DFT results

Task: estimate the r²SCAN result for InPd2Ga in Cmcm.
Answer: volume 16.1 Å³ per atom

Q: What does r²SCAN give for Ag2PbSnCl6 in R3?
A: The mean electron effective mass is 1.04 electron masses.

Q: What does r²SCAN give for SrPdPt2O6 in Cmmm (+1.5% biaxial strain in the (100) plane)?
A: The energy relative to the unstrained cell is 5.495 meV/atom and the mean in-plane stress, positive in tension is 4.594 GPa.

Task: estimate the r²SCAN result for GaBNP in Pmc21 (-1.2% uniaxial strain along [100]).
Answer: longest distance from B to its first shell of neighbours 1.675 Å and mean transverse strain 0.199 %

Task: estimate the PET-OMat-S (machine-learned potential) result for ZrPdAl in P63/mmc (remark: without LO-TO splitting).
Answer: highest zone-center phonon frequency 280 cm⁻¹

Q: What does AM05 give for Mg2ZnC3N6 in C2/m?
A: The mean electronic relative permittivity is 3.794 and the long-wavelength refractive index (mean over directions) is 1.948.

Task: estimate the PBEsol+DMFT result for CaIrRh in Imma.
Answer: computed band gap 0.00 eV

Task: estimate the r²SCAN result for Nb2W2CN3 in Pmm2.
Answer: density 11.86 g/cm³, mean distance to the nearest neighbour 2.191 Å, lattice constant a 2.869 Å, lattice constant b 2.927 Å, lattice constant c 10.13 Å and mean distance from the Nb site to its 6 nearest neighbours 2.245 Å

Q: What does PET-MAD-S 1.6 (machine-learned potential) give for Ta2ZrN3 in P63/mmc?
A: The lowest optical phonon at the zone centre (negative if imaginary) is 64.70 cm⁻¹.

Task: estimate the HSE result for In4AlP3Sb2 in Imm2 (at 6 GPa).
Answer: computed smallest direct gap 1.055 eV

Task: estimate the r²SCAN result for HfPd5Zn in P4/mmm (on the lattice of NbPd5Zn).
Answer: resistivity at 300 K 10.2 μΩ cm

Q: What does HSE give for niobium(V) oxide in Ama2?
A: The computed band gap is 4.42 eV.
Experimentally, Nb2O5 (amorphous) has a band gap of 3.4 eV.

Task: estimate the PET-OMat-S (machine-learned potential) result for CaSnS2 in P4/nmm (started as P21/m).
Answer: volume 24.4 Å³ per atom

Task: estimate the PET-MAD-S 1.6 (machine-learned potential) result for CdS in P3121.
Answer: lowest optical phonon at the zone centre (negative if imaginary) 23.87 cm⁻¹

Q: What does optB86b-vdW give for Bi2Sc2AlN5 in R3m (remark: doubtful: it includes the strain energy of another functional's geometry)?
A: The formation energy is -0.71 eV per atom.

Task: estimate the SevenNet-l3i5 (machine-learned potential) result for SrPdCd in P-6m2.
Answer: shear modulus (Hill average) 12.68 GPa, Young's modulus (Hill average) 34.25 GPa, elastic constant C11 81.70 GPa, elastic constant C12 59.37 GPa, elastic constant C13 28.46 GPa and elastic constant C33 29.40 GPa

Task: estimate the EAM (force field) result for TiPdAl in P63/mmc.
Answer: bulk modulus 93 GPa

Task: estimate the r²SCAN-L result for MgCdZnO3 in P3m1 (+1.5% uniaxial strain along [1-100], other dimensions held).
Answer: computed smallest direct gap 0.724 eV

Task: estimate the evGW0@PBEsol result for SrCaO2 in I41/amd.
Answer: computed band gap 5.82 eV

Q: What does GGA-PBEsol give for BeCdGe2P4 in I-4 (remark: doubtful)?
A: The mean electronic relative permittivity is 12.10, the mean lattice thermal conductivity at 300 K is 19.40 W/(m K), the lattice thermal conductivity across the c axis at 300 K is 20.17 W/(m K), the lattice thermal conductivity along the c axis at 300 K is 17.85 W/(m K), the mean lattice thermal conductivity at 300 K with a single isotope of each element is 20.94 W/(m K) and the long-wavelength refractive index (mean over directions) is 3.478.

Q: What does HSE give for Ba2NiTeO6 in Fm-3m (remark: not the ground state)?
A: The largest spin moment on one atom is 1.786 μB.

Q: What does GGA-PBEsol give for SrMg4Sc in F-43m (+2.4% uniaxial strain along [110])?
A: The volume is 26.6 Å³ per atom.

Q: What does GGA-PBEsol give for In2BiTe in R-3m?
A: The bulk modulus is 49 GPa.

Q: What does BLYP give for Nb6Cu3Ag in Amm2?
A: The density of states within about 0.2 eV of the Fermi level is 0.629 states/eV per atom.

Task: estimate the r²SCAN result for Bi4O7 in P-1 (-1% biaxial strain in the (001) plane).
Answer: volume 15.4 Å³ per atom
Experimentally, unstrained Bi4O7 (P-1) has a volume of 15.47 Å³/atom (diffraction).

Task: estimate the r²SCAN result for ZnN6 in C2.
Answer: lattice constant a 10.97 Å, lattice constant b 5.633 Å, lattice constant c 7.190 Å, density 2.516 g/cm³, mean distance to the nearest neighbour 1.279 Å and β of the conventional cell 117.4 °

Task: estimate the HSE result for Hf4PtCu in P4/mmm.
Answer: density of states within about 0.2 eV of the Fermi level 0.480 states/eV per atom

Task: estimate the HSE result for Nb2W3C2N3 in P-6m2.
Answer: volume 10.4 Å³ per atom

Q: What does AM05 give for CuSn5 in Cmmm (on the lattice of AgSn5)?
A: The density of states within about 0.2 eV of the Fermi level is 0.511 states/eV per atom.

Task: estimate the B1WC result for FrCs3Br4 in Cmmm.
Answer: volume 47.7 Å³ per atom

Task: estimate the r²SCAN result for La2InSbTe6 in Cm (remark: doubtful).
Answer: mean electron effective mass 0.45 electron masses

Task: estimate the r²SCAN result for VTaRh6 in P4/mmm.
Answer: formation energy -0.52 eV per atom